{"compound": "hexagonal TiMnGe", "space_group": "P-62m, #189", "method": "r2SCAN meta-GGA", "density [g cm⁻³]": 6.37, "formation energy with respect to competing phases [meV atom⁻¹]": -95, "cohesive energy (E_coh) [eV per atom]": 4.51, "D(EF) [per eV per atom]": 0.36}
{"compound": "1T-VS2", "method": "r²SCAN+D4", "remark": "the magnetic order is undecided", "largest site-resolved magnetic moment [μ_B]": 1.05, "saturation magnetization [T]": 0.22, "magnitude of the spin polarisation P at the Fermi energy [%]": 69, "energy gain of the FM state over the most stable alternative spin configuration [meV per magnetic atom]": 3}
{"compound": "orthorhombic FeGeTe3", "space_group": "Pmn2_1, #31", "method": "r²SCAN+rVV10", "atomic volume [A^3/atom]": 24}
{"compound": "HTB-FeF3", "method": "r²SCAN+U", "degree of spin polarisation of a current flowing in the best direction [%]": 0.00, "maximum altermagnetic spin splitting [eV]": 0.00, "average AM spin splitting [eV]": 0.000, "energy of the lowest non-altermagnetic order relative to the lowest altermagnetic order [meV per magnetic atom]": -0.1}
{"compound": "triclinic B22C7", "space_group": "P1, #1", "method": "HSE06 hybrid DFT", "theoretical direct band gap [eV]": 4.39}
{"compound": "tetragonal NaCaP", "space_group": "P4/nmm, #129", "system": "type: half-Heusler", "method": "the RPA on a second structure type (on r²SCAN's orbitals)", "RPA relative energy of the half-Heusler phase [meV atom⁻¹]": -31, "absolute value of the energy difference ΔE with respect to the half-Heusler (C1_b) polymorph in the random-phase approximation [meV atom⁻¹]": 31}
{"compound": "monoclinic Sc4Fe3CuSn4", "space_group": "Pm, #6", "method": "r2SCAN meta-GGA", "net spin moment [Bohr magnetons per atom]": 0.0}
{"compound": "hexagonal Mg3MoN4(0001) slab", "space_group": "P-62m, #189", "method": "r2SCAN meta-GGA", "ionisation energy [eV]": 2.5}
{"compound": "cubic Mn3Ga(110) slab", "space_group": "Pm-3m, #221", "method": "r2SCAN meta-GGA", "workfunction [eV]": 4.0}
{"compound": "tetragonal Fe8S7Cl", "space_group": "P4mm, #99", "method": "derived from a Pourbaix diagram (r²SCAN, with tabulated energies of ions and oxides)", "max. ΔG_pbx per Fe atom (pH 0, −0.2 to 0.2 V) [eV]": 1.08}
{"compound": "rock-salt YN", "method": "r2SCAN meta-GGA", "density [g cm⁻³]": 5.83, "formation energy with respect to competing phases [meV atom⁻¹]": -334, "cohesive energy (E_coh) [eV per atom]": 6.41, "lab value": "density = 5.89 g/cm³ (X-ray density), cohesive energy = 1197 kJ/mol (heats of formation)"}
{"compound": "rhombohedral Ba7Cu3Nb4O21", "space_group": "R3, #146", "method": "r2SCAN meta-GGA", "density [g cm⁻³]": 6.58, "formation energy with respect to competing phases [meV atom⁻¹]": 24, "cohesive energy (E_coh) [eV per atom]": 5.86}
{"compound": "V12Cu3Ga5N4", "space_group": "R3", "method": "r2SCAN meta-GGA", "E_f [eV per atom]": -0.7}
{"compound": "monoclinic Co2InAlO6", "space_group": "P2_1/c, #14", "method": "r²SCAN+U", "theoretical direct band gap [eV]": 2.54}
{"compound": "orthorhombic TiRu2O6", "space_group": "Pnnm, #58", "method": "r²SCAN+U", "net spin moment [Bohr magnetons per atom]": 0.0}
{"compound": "tetragonal PbTi11N11(001) slab", "space_group": "P4/nmm, #129", "method": "r2SCAN meta-GGA", "γ_surf [J/m^2]": 0.3}
{"compound": "La4SbO4I", "space_group": "C2/m", "system": "(100) surface", "method": "r²SCAN+D4", "γ_surf [J/m^2]": 0.7}
{"compound": "monoclinic Ge3Se4", "space_group": "C2/m, #12", "method": "r²SCAN+rVV10", "density [g cm⁻³]": 4.71, "formation energy with respect to competing phases [meV atom⁻¹]": 32, "cohesive energy (E_coh) [eV per atom]": 3.52}
{"compound": "orthorhombic YSbS3", "space_group": "Pnma, #62", "system": "non-spin-polarized", "method": "r²SCAN+rVV10", "E_f [eV per atom]": -1.3}
{"compound": "orthorhombic NdPd3H4", "space_group": "P2_12_12, #18", "method": "r²SCAN+rVV10", "E_f [eV per atom]": -0.5}
{"compound": "tetragonal Al2Te2S", "space_group": "P4_1, #76", "method": "r²SCAN+rVV10", "E_f [eV per atom]": -0.8}
{"compound": "orthorhombic P2O5", "space_group": "Pmn2_1, #31", "method": "r²SCAN+rVV10", "density [g cm⁻³]": 2.79, "formation energy with respect to competing phases [meV atom⁻¹]": 24, "cohesive energy (E_coh) [eV per atom]": 5.19, "lab value": "P4O10 (phase not stated): density = 2300 kg/m³ (298 K), cohesive energy = 1612.8 kcal/mol, or 4.9956 eV per atom (298 K, crystalline, thermochemical)"}
{"compound": "tetragonal Zn2GeO4", "space_group": "I-42d, #122", "method": "r²SCAN+U", "E_f [eV per atom]": -1.8}
{"compound": "rhombohedral Fr4HgSb2", "space_group": "R-3m, #166", "method": "r²SCAN+rVV10", "bulk modulus B0 [GPa]": 12}